| Crystal | Space group | Method | Result | expt. |
|---|---|---|---|---|
| Pt3Mg | Pm-3m, #221 | DFT-PBE | elastic shear modulus 78 GPa; Young's modulus 205 GPa | - |
| LaSrH6 | R-3m, #166 | DFT-r2SCAN | H s-projected DOS at the Fermi energy 0.081 per eV per atom of any kind | - |
| Ag3VS4 | P-43m | DFT-PBE | mass per unit volume 3.83 g/cc; energy above the convex hull of competing phases -28 meV/atom; E_coh 3.56 eV/atom | - |
| SbPO4 (antimony phosphate) | I4_1, #80 | r²SCAN+D4 | ΔEf -1.95 eV/atom | - |
| Ir2Os2Li | P6_3/mmc, #194 | DFT-r2SCAN | ΔEf -0.06 eV/atom | - |
| TlSr | Pm-3m, #221 | DFT-r2SCAN | net spin moment 0.00 μ_B/atom | - |
| FeNF3 | R-3m | r²SCAN+U | ΔEf -2.09 eV/atom | - |
| RuO5S | C2/c, #15 | a test of r²SCAN's magnetic order (no splitting calculated) | mean AM spin splitting at the HSE06 level 0.000 eV | - |
| β-PbO | Pbcm | HSE06+D3 | V/N 18.5 Å³ per atom | volume = 19.08 Å³/atom (diffraction) |
| AlH3TeO6 | P1, #1 | r²SCAN+rVV10 | V/N 9.5 Å³ per atom | - |
| V5F16 | C2/m, #12 | the learned potential PET-OMATPES, at its own relaxed structure and not DFT's | equilibrium volume predicted by a machine-learned interatomic potential 18.06 Å³ per atom; formation energy ΔEf with structures relaxed and evaluated by a machine-learned interatomic potential -3.168 eV/atom; ML-potential decomposition energy (negative if stable, all structures relaxed with the same potential) 41 meV/atom | - |
| NaTlSe2 | I4/mcm | HSEsol | net spin moment 0.00 μ_B/atom | - |